CrSc₂SbO₈ (Cmmm, orthorhombic) was studied in r²SCAN, where its lattice constant a equals 6.514 Å, its unit cell dimension b equals 6.726 Å and its c equals 6.155 Å. Within r2SCANh, SnAu₂SrS₄ (I222, orthorhombic) is found to have a computed band gap E_g of 1.47 eV. Within LDA, substitutional In on the Cd site (site 5 of 6) in ordered CdS₀.₅Se₀.₅ (Pmm2, orthorhombic) (1 in every 16 substituted) (remark: doubtful: it includes the strain energy of another functional's geometry) is found to have a ΔE_sub of 0.54 eV. Substitutional Zr on the Y site (18-fold site) in Cu₅Pd₅Y₂ (Pmmm, orthorhombic) (1 in every 4 substituted) was studied in r2SCAN+SOC (remark: doubtful: it includes the strain energy of another functional's geometry), where its ΔE_sub equals 1.37 eV. Within HSE, PbNiF₆ (R3̄, rhombohedral) is found to have an average volume per atom of 14.4 Å^3/atom. Measurements on it find a volume of 13.71 Å³/atom (diffraction). Al₂FeMn (I4̄m2, tetragonal) was studied in TASK, where its D(E) averaged from about 0.2 eV below to about 0.2 eV above E_F equals 0.469 states/eV per atom, its average electron speed at the Fermi level equals 4.738 10⁵ m/s, its spin polarization near the Fermi level equals -64.02 % and its maximum local spin moment equals 3.266 μB. Within PET-OMat-S (machine-learned potential), a neutral Pd vacancy (next to 8 Pd and 4 Y) in Pd₆YLa (P4/mmm, tetragonal) (32-atom cell, chemical potentials of the pure elements) is found to have a formation energy of 1.63 eV. Within HSE, substitutional Te on the Sb site (next to 4 Al) in ordered Ga₀.₂₅Al₀.₇₅Sb (Amm2, orthorhombic) (1 in every 16 substituted) (remark: doubtful: it includes the strain energy of another functional's geometry) is found to have a ΔE_sub of 0.68 eV.